Simulation summary

- LuHAt2 (P63/mmc), under 1 GPa: PET-MAD-S 1.6+D3(BJ) (machine-learned potential) (remark: without LO-TO splitting) highest phonon wavenumber at q = 0 (without LO–TO splitting) 919 cm-1
- WSi (P4/nmm), uniaxial [100] strain of +2%: hybrid DFT (HSE06) density of states N(E) averaged over approximately EF ± 0.2 eV 0.206 states/eV per atom, mean carrier speed at the Fermi energy 4.879 10⁵ m/s, elastic strain energy 5.195 meV per atom, axial stress under uniaxial loading (tensile positive) 5.947 GPa
- InAlGaP2Sb (Cm): OFR2 (remark: doubtful: it includes the strain energy of another functional's geometry) formation energy referenced to the Cm phases of InGa2P2Sb and InAl2P2Sb 10.94 meV per atom
- MgLaPd2Ge2 (P-3m1): SCAN density of states N(E) averaged over approximately EF ± 0.2 eV 0.496 states/eV per atom
- InGaAsSb (P3m1): DFT (PBEsol) density of states N(E) averaged over approximately EF ± 0.2 eV 0.119 states/eV per atom
- CdO (P63/m): hybrid DFT (HSE06) calculated smallest valence-to-conduction band gap at the same k-point 1.484 eV [measured: CdO (Fm-3m): smallest direct gap = 2.28 eV (100 K, thermoreflectance)]
- LuInTa2O8 (Cm): DFT (r2SCAN) static εr 15.9
- CuAlTe2 (copper aluminium ditelluride) (R3m): DFT (PBEsol) (remark: without LO-TO splitting) highest phonon wavenumber at q = 0 (without LO–TO splitting) 362 cm-1
- NbFeIr6 (P-6m2): DFT (LDA) (remark: not the ground state; doubtful: it includes the strain energy of another functional's geometry) formation energy referenced to the P63/mmc phases of NbIr3 and FeIr3 30.68 meV per atom
- TaGe2 (tantalum digermanide) (Fddd): DFT (r2SCAN) formation energy per atom -0.15 eV/atom
- zinc-blende HgSe (F-43m), -2% biaxial strain in the (110) plane: DFT (r2SCAN) density 8.006 g/cm^3, average nearest-neighbor distance ⟨dNN⟩ 2.662 Å, min. Se–1NN distance 2.662 Å, maximum first-shell Se–neighbour separation r_max 2.663 Å, out-of-plane strain normal to (110) 2.141 % [measured: unstrained HgSe (tiemannite, F-43m): density = 8.266 g/cm³]
- solid hydrogen peroxide (HO), under 6 GPa: HSE06+D3 calculated band gap 7.41 eV